Computed values

Calculations on Ge1 Sb1 Se3 (#148) with rev-vdW-DF2 yield a net magnetization of 0.00 μB/atom. With r2SCAN+U, we obtain for NaFe2O3 (P21) a mass density of 4.79 g cm⁻³ and a signed distance to the hull of all other phases (positive above) of 13 meV per atom. With PBE0, we obtain for F5 Rb1 Te1 (#107) an average volume per atom of 30.2 Å^3/atom. When F5 Rb1 Te1 (Pnma) is measured, the volume is 18.03 Å³/atom (diffraction). With GGA-PBE, we obtain for Ni1 P4 Si3 (#121) a mass density of 3.13 g cm⁻³, a signed distance to the hull of all other phases (positive above) of -6 meV per atom and an E_coh of 4.31 eV/atom. With GGA-PBE, we obtain for Sb2O3 (Pnn2) a net magnetization of 0.00 μB/atom. Calculations on Fe5 Na1 O8 (#166) with r2SCAN+U yield a net magnetization of 0.36 μB/atom. With GGA-PBE, we obtain for Au1 La4 Li1 O8 (#65) a formation energy per atom of -2.73 eV/atom. With r2SCAN+rVV10, we obtain for YAlO3 perovskite a formation energy per atom of -3.71 eV/atom. Measurements on it find a formation enthalpy of -1813.4 kJ/mol, or -3.7589 eV/atom (perovskite, 298 K). Calculations on Co3 Fe14 Zr2 (#166) with GGA-PBE yield an average volume per atom of 12.8 Å^3/atom. With r²SCAN, we obtain for F7 Sc1 Zn2 (#139) a formation energy per atom of -3.11 eV/atom. With HSE, we obtain for Ag1 Lu1 Te2 (#156) an average volume per atom of 31.3 Å^3/atom. With r2SCAN+rVV10, we obtain for B1 Cl2 Cs1 O3 Zn2 (#155) an average volume per atom of 22.7 Å^3/atom. With r2SCAN+D4, we obtain for Cl3 F6 Sb1 (#2) a net magnetization of 0.00 μB/atom. With r2SCAN+rVV10, we obtain for I1 Na1 Sn1 Te1 (#123) an average volume per atom of 32.4 Å^3/atom. Calculations on Co3 Si1 Ti2 (#194) with r²SCAN yield a shear modulus G of 96 GPa and a modulus of elasticity of 251 GPa. With r²SCAN, we obtain for SrZnIn (P-6m2) an average volume per atom of 27.5 Å^3/atom.